First-principles data

According to DFT-LDA, HfZrSn2S4Se4 [P3m1] (1 + 1 superlattice) has a mh* (harmonic average over directions) of 0.621 m_e.
According to DFT (PBEsol), Y2HfTiC8 [Pmmm, No. 47] (2/2 superlattice) has a ΔHf of 0.11 eV/atom.
At the HSE06@PBE level, a free-standing 2D crystal of InS (indium(II) sulfide) shows an IP of 6.92 eV.
At the DFT-LDA level, TiSi2C3 [P63mc, No. 186] shows a V/N of 11.1 Å3/atom.
At the DFT (PBE) level, Al2SbAs [Pmc21, No. 26] (1/1 superlattice) shows a ΔHf of -0.30 eV/atom.
According to MACE-MPA-0 (machine-learned potential), Mn2Fe2Pt2CoNi [Pc, No. 7] (2/2 superlattice) has a VRH shear modulus G of 67.66 GPa, an isotropic Young's modulus in the Voigt–Reuss–Hill (VRH) scheme of 174.7 GPa, a ν (Hill average) of 0.291, a longitudinal sound velocity vl (polycrystalline) of 4.439 km s⁻¹, a vt (polycrystal) of 2.411 km s⁻¹ and a θD^el of 340.5 K.
At the DFT (PBE) level, SnGeSi4 [I-4m2] (1 + 1 superlattice) shows a longitudinal sound velocity vl (polycrystalline) of 6.183 km s⁻¹, a vt (polycrystal) of 3.711 km s⁻¹ and a θD^el of 427.9 K.
According to r2SCAN meta-GGA, Ti2MoWSe2S2 [P3m1, No. 156] (1/1 superlattice) has a V/N of 15.6 Å3/atom.
According to HSE06 hybrid DFT, ideal β-cristobalite germanium(IV) oxide [Fd-3m, No. 227] has a calculated bandgap of 4.56 eV. In experiments on GeO2 (rutile, P42/mnm), the optical gap is 5.35 eV (direct-allowed transition).
According to DFT (PBEsol), CoIr [P-6m2, No. 187] (1/1 superlattice) (remark: not the ground state; doubtful) has a magnetization M of 0.86 μ_B/atom.
According to DFT-LDA, a free-standing 2D crystal of HfSSe (bilayer, 180° twist, S on top of S) has a calculated bandgap of 0.45 eV.
At the optB88-vdW level, LaYGe4 [P6/mmm, No. 191] (2/2 superlattice) (remark: doubtful: it includes the strain energy of another functional's geometry) shows a ΔHf of -0.56 eV/atom.
At the SevenNet-l3i5 (machine-learned potential) level, Y6AlGaC2 [Fm-3m, No. 225] (1/1 superlattice) shows a V/N of 23.3 Å3/atom.
At the DFT-LDA level, CdAg [P-3m1] (2 + 2 superlattice) shows a V/N of 17.5 Å3/atom. In experiments on CdAg (Pm-3m), the volume is 18.46 Å³/atom (diffraction).
At the DFT (PBE) level, a free-standing 2D crystal of PtSe2 (platinum(IV) selenide) (2L, parallel orientation, Se eclipsing Se) shows an electron affinity χ of 4.35 eV.
At the DFT (PBEsol) level, TiPd2NiSi4 [Pm] (remark: doubtful: the average over energy may be far from the value at the Fermi level itself, and can even change the other way) shows a near-Fermi-level density of states (DOS, window half-width ≈ 0.4 eV) of 0.517 states/eV per atom.
According to DFT-LDA, BaSrPt2As2 [P-3m1] (1 + 1 superlattice) has a near-Fermi-level density of states (DOS, window half-width ≈ 0.4 eV) of 0.553 states/eV per atom.
According to DFT (PBEsol), paraelectric lithium metatantalate has a ΔHf of -2.75 eV/atom. As measured, LiTaO3 (rhombohedral, R3c) has a formation enthalpy of -1416 kJ/mol (powder, 298 K, oxide melt solution calorimetry with thermochemical cycle).
At the r2SCAN meta-GGA level, Ga4Sb3P [P-43m, No. 215] shows a ρ of 5.291 g/cc, an avg. NN distance rNN of 2.512 Å, a lattice parameter a of 5.962 Å and a Ga–neighbour distance averaged over the 4 closest atoms of 2.584 Å.
At the SevenNet-0 (machine-learned potential) level, MgCdZn2O4 [P3m1] (1 + 1 superlattice) shows an elastic modulus C44 of 25.57 GPa, a ν (Hill average) of 0.373, a longitudinal sound velocity vl (polycrystalline) of 5.518 km s⁻¹, a vt (polycrystal) of 2.486 km s⁻¹ and a θD^el of 351.1 K.
At the DFT (PBEsol) level, Co3Ni [Imm2] shows a V/N of 10.3 Å3/atom.
At the DFT (PBE) level, a free-standing 2D crystal of TaS2 (tantalum disulphide) (bilayer, parallel stacking, S over Ta) shows a near-Fermi-level density of states (DOS, window half-width ≈ 0.2 eV) of 0.734 states/eV per atom.
At the RPBE level, L10 NiFe [P4/mmm, No. 123] shows a calculated bandgap of 0.00 eV.
At the revPBE level, Cs2Sn2IBrCl4 [P4/mmm] (1 + 1 superlattice) (remark: doubtful: it includes the strain energy of another functional's geometry) shows a ΔHf of -1.30 eV/atom.